Simulation summary

AlGa2NAs2 (100) surface (I-4m2, tetragonal), slab thickness = 3.7 Å / PBEsol / mean nearest-neighbour distance: 2.144 Å / z_max − z_min of the slab's atomic positions: 3.880 Å / minimum distance between any two atoms: 1.847 Å
Sn2HfS6 (C2/m, monoclinic), two-dimensional crystal, 1-layer-thick film / PBE+D3(BJ) / ionization energy: 6.58 eV
Mg2TaMoO6 (R3) / PBEsol (remark: not the ground state) / largest local magnetic moment (spin contribution): 2.272 μB
Al4P2AsSb (010) surface (Cm, monoclinic), slab thickness = 8.1 Å / PBE / electron affinity (EA): 4.22 eV
ZrO2 (P42/nmc), (100) surface, 7.2 Å film / PBEsol / γ_surf: 1.11 J/m2; vs experimental value: ZrO2 (tetragonal, P42/nmc): mean surface energy = 0.9 J/m² (nanostructure, surface enthalpy, nanocrystalline samples, area from XRD crystallite size, oxide melt solution calorimetry)
cubic diamond (carbon), neutral H interstitial, 54-atom simulation cell, with respect to the elemental phases / PBEsol / defect formation enthalpy ΔHf: 5.17 eV
ordered Si0.5Ge0.5 (0001) surface (R-3m, rhombohedral), H-terminated 6.5 Å slab / PBE / surface energy γ relative to the bulk crystal and gas-phase H2: 0.272 J/m2
beta-Y2Si2O7 (C2/m), (110) surface, 16.3 Å film / PBE0@PBE / electron affinity (EA): 1.37 eV
HfZrO4 (Pc), (010) surface, 5.3 Å film / MACE-MPA-0 (machine-learned potential) / γ_surf: 0.85 J/m2
NaAlGe (P4/nmm) / PBEsol / density of states N(E) averaged over approximately EF ± 0.2 eV: 0.152 states/eV per atom
WMoSi4 (Cmme), (110) surface, 5.9 Å film / PBE / mean nearest-neighbour distance: 2.438 Å / z_max − z_min of the slab's atomic positions: 5.442 Å / minimum distance between any two atoms: 2.341 Å
ScAl3N4 (Pm-3m), C substituting for N (next to 6 Al), 1 in 16 / PBE / unit-cell parameter a: 4.231 Å / ⟨dNN⟩ (dopant site, 6-fold coordination): 2.100 Å / volume change per atom: 0.911 %
antimony selenide (Pnma, orthorhombic), two-dimensional crystal, layer count 4 / LDA / electron affinity (EA): 4.48 eV; vs experimental value: Sb2Se3 (Pnma): electron affinity = 4.15 eV
silicon, Sn substitutional, 1/54 substitution / LDA (remark: doubtful: it includes the strain energy of another functional's geometry) / substitutional energy: 0.62 eV
ZnCdMgO3 (P21/m, monoclinic) / r²SCAN / unit-cell parameter a: 5.508 Å / length of lattice vector b: 3.088 Å / unit-cell edge length c: 7.601 Å
lanthanum hexaboride (110) surface (Pm-3m, cubic), slab thickness = 5.9 Å / PBE / density of states N(E) averaged over approximately EF ± 0.2 eV: 0.482 states/eV per atom
ordered Hf0.4Zr0.6N (C2/m, monoclinic), neutral native N interstitial, 30-atom simulation cell / r²SCAN / density of states N(E) averaged over approximately EF ± 0.4 eV: 0.272 states/eV per atom
Ag3Ni2, (100) slab, approximately 8 Å thick, with Au on the outermost Ag sites / r²SCAN / magnetic moment: 0.25 μB/atom
Ti3Co2NiSi3 (Amm2), Mg substituting for Ti (15-fold site), 1 in 12 / PBE / substitutional energy: 1.60 eV
Ca2N (R-3m), (11-20) surface, 5.3 Å film / PBEsol / work function: 2.43 eV; vs experimental value: Ca2N (R-3m): work function = 3.5 eV (photoemission)
RhAl2 (Fm-3m), Si substituting for Al, 1 in 16 / PBEsol / density of states N(E) averaged over approximately EF ± 0.4 eV: 0.424 states/eV per atom
brucite MgH2O2 (P-3m1) / LDA / average volume per atom: 7.6 A^3/atom; vs experimental value: volume = 8.20 Å³/atom (diffraction)
ordered Hf0.5Ti0.5Si2 (010) surface (Amm2, orthorhombic), slab thickness = 5.4 Å / PBEsol / mean nearest-neighbour distance: 2.506 Å / z_max − z_min of the slab's atomic positions: 3.839 Å / minimum distance between any two atoms: 2.374 Å
HfTiGeSi3 (C2), (100) surface, 6.5 Å film / LDA (remark: doubtful) / density of states N(E) averaged over approximately EF ± 0.2 eV: 0.577 states/eV per atom